{"formula": "Cu2CoAuP2", "sg": "Pmn21", "xc": "revPBE", "density of electronic states g(E) within roughly 0.4 eV on either side of the Fermi level [states/eV per atom]": 0.521}
{"formula": "Zn3Sb2", "sg": "Pn-3m", "xc": "optB88-vdW", "calculated E_g [eV]": 0.00}
{"formula": "Ga3InO6", "sg": "R3", "lab value": "In0.5Ga1.5O3 (alloy, monoclinic beta-Ga2O3 type (dominant), C2/m): band gap 4.55 eV (film)", "xc": "GGA-PBEsol", "calculated minimum direct energy gap [eV]": 2.245}
{"formula": "hexagonal NiTe", "xc": "GGA-PBEsol", "density of electronic states g(E) within roughly 0.2 eV on either side of the Fermi level [states/eV per atom]": 0.596, "mean magnitude of the group velocity on the Fermi surface [10⁵ m/s]": 4.929}
{"formula": "Pb2SSe", "sg": "P4/nmm", "lab value": "PbS0.5Se0.5 (alloy, Fm-3m): band gap 0.33 eV (300 K)", "xc": "r2SCAN+rVV10", "calculated minimum direct energy gap [eV]": 0.526}
{"formula": "GaAlP2", "sg": "P3m1", "case": "ε_[0001] = -0.8%, uniaxial", "xc": "GGA-PBE", "electron effective mass m* [m_e]": 0.16}
{"formula": "PdTe2", "sg": "P-3m1", "xc": "rev-vdW-DF2", "density of electronic states g(E) within roughly 0.2 eV on either side of the Fermi level [states/eV per atom]": 0.511}
{"formula": "Ni2SeS", "sg": "P-6m2", "xc": "LDA", "calculated E_g [eV]": 0.00}
{"formula": "MoRe2O9", "sg": "P4/mmm", "case": "(100) plane strained biaxially by -2%", "xc": "GGA-PBEsol", "c lattice constant [Å]": 11.10, "ρ [g/cm³]": 6.543, "mean nearest-neighbour distance [Å]": 1.853, "shortest Mo–X distance (X in the first shell) [Å]": 1.848, "longest Mo–X distance (X = first-shell neighbor) [Å]": 1.893, "out-of-plane strain normal to (100) [%]": 0.360}
{"formula": "CaAl2ZrO6", "sg": "R32", "case": "at the lattice parameters of CaAl2TiO6", "xc": "HSE", "calculated minimum direct energy gap [eV]": 5.418}
{"formula": "GeSb2Te4", "sg": "I-4m2", "xc": "MACE-MPA-0 (machine-learned potential)", "mean atomic volume [Å3/atom]": 32.1}
{"formula": "24R-SiC", "case": "ε_[1-100] = -1.2%, uniaxial", "xc": "PET-OMAD-S+D3(BJ) (machine-learned potential)", "E_strain [meV/atom]": 1.991, "σ_uniaxial (tensile > 0) [GPa]": -5.294}
{"formula": "LiPd", "sg": "R-3m", "xc": "GGA-PBEsol", "polycrystalline longitudinal elastic wave velocity v_l [km/s]": 4.519, "transverse acoustic velocity v_T in polycrystalline form [km/s]": 2.321, "Debye temperature Θ_D from the average sound velocity [K]": 325.1}
{"formula": "Mg2CdSe2S", "sg": "Cmc21", "xc": "GGA-PBEsol", "calculated minimum direct energy gap [eV]": 2.049}
{"formula": "LaAg3Si2", "sg": "P6/mmm", "case": "at the lattice parameters of LaRu3Si2", "xc": "GGA-PBEsol", "calculated E_g [eV]": 0.00}
{"formula": "SnPb7", "sg": "Pmm2", "case": "at 2 GPa", "xc": "LDA", "density of electronic states g(E) within roughly 0.2 eV on either side of the Fermi level [states/eV per atom]": 0.228}